Simulation summary

We ran r2SCAN on FeTlO3 (R3m, rhombohedral) and found that its cell volume per atom is 12.5 Å³ per atom. Measurements on FeTlO3 (Pnma) find a volume of 11.28 Å³/atom (diffraction).

We ran r²SCAN+rVV10 on Sc2SiSe5 (C2/m, monoclinic) and found that its cell volume per atom is 24.5 Å³ per atom.

When ZnPd2SiO5 (P4/nmm) is calculated with r2SCAN, the cell volume per atom is 11.3 Å³ per atom.

When GaFe4MoTaGe (P4/mmm, tetragonal) is calculated with r2SCAN, the cell volume per atom is 13.0 Å³ per atom.

When Cu2Pd3Te4 (P-3m1) is calculated with r²SCAN+rVV10, the cell volume per atom is 20.3 Å³ per atom.

When CoIBr (Cc, monoclinic) is calculated with r²SCAN+U, the cell volume per atom is 35.2 Å³ per atom.

When BeZnGe2As4 (I-42m) is calculated with r2SCAN, the cell volume per atom is 21.1 Å³ per atom.

When Sn2BaAs2 (P42mc, tetragonal) is calculated with r²SCAN+rVV10, the cell volume per atom is 31.4 Å³ per atom.

We ran r2SCAN on CoNi5Si4 (P21/m) and found that its cell volume per atom is 11.5 Å³ per atom.

We ran r2SCAN on FeMnN (Pmn21, orthorhombic) and found that its cell volume per atom is 10.5 Å³ per atom.

We ran r2SCAN on La3CuO5 (Fmm2) (no spin) and found that its cell volume per atom is 17.1 Å³ per atom.

When In2Al3N5 (P63/mmc) is calculated with r2SCAN, the cell volume per atom is 14.6 Å³ per atom.

We ran r2SCAN on LaHfCoSi (Pmm2) and found that its cell volume per atom is 21.3 Å³ per atom.

We ran r2SCAN on V6C5 (Cmmm, orthorhombic) (no spin) and found that its cell volume per atom is 9.5 Å³ per atom. When V6C5 (P3112) is measured, the volume is 9.79 Å³/atom (diffraction).

When Ba3RhSe5 (P-62c) is calculated with r2SCAN, the cell volume per atom is 28.5 Å³ per atom.

When GaLiGeSe4 (I-4, tetragonal) is calculated with HSEsol, the cell volume per atom is 24.6 Å³ per atom.